At the PBEsol level, trigonal AuGaOS (space group No. 156) shows an average volume per atom of 16.3 Å³ per atom.

According to PBE, orthorhombic FeNiSi (space group No. 62) has an average volume per atom of 11.3 Å³ per atom.

At the PBEsol level, TaNb5C6 (space group P-6m2) (on the lattice of TaNb5N6) shows a calculated band gap of 0.00 eV.

At the r²SCAN level, cubic DyNiSb (space group No. 216) shows a DOS near E$_{F}$ (about ±0.2 eV) of 2.443 states/eV per atom, a mean Fermi speed of 0.354 10⁵ m/s, a spin polarization P close to the Fermi level of -96.95 % and a max. atomic spin moment m$_{s}$ of 4.906 μ_B.

According to GW (G₀W₀@PBE), tetragonal O$_{2}$Sn (space group No. 136) (cell parameters taken from TiO$_{2}$) has a calculated direct band gap of 5.016 eV. When O2Sn (P42/mnm) is measured, the band gap is 3.6 eV (n-type).

At the PET-OMat-S (machine-learned potential) level, Ba2FeNiO6 (space group P4/mmm) shows a lowest zone-center optical phonon frequency (negative if imaginary) of 95.54 cm^-1.

According to WC, orthorhombic ordered Mg$_{0.5}$Zn$_{0.5}$O (space group No. 31) (-2% strain applied along the [010] axis) has a calculated direct band gap of 1.742 eV. Measurements on Mg0.5Zn0.5O (alloy, P63mc) find a band gap of 4.5 eV (film).

At the MACE-MPA-0 (machine-learned potential) level, tetragonal Ba$_{2}$O$_{6}$PbTi (space group No. 123) shows a C$_{44}$ of 71.66 GPa, a ν$_{H}$ of 0.266, a longitudinal wave velocity of the polycrystalline aggregate of 5.699 km/s, a transverse sound velocity v$_{t}$ of the polycrystalline aggregate of 3.219 km/s and a Θ$_{D}$ (elastic) of 435.3 K.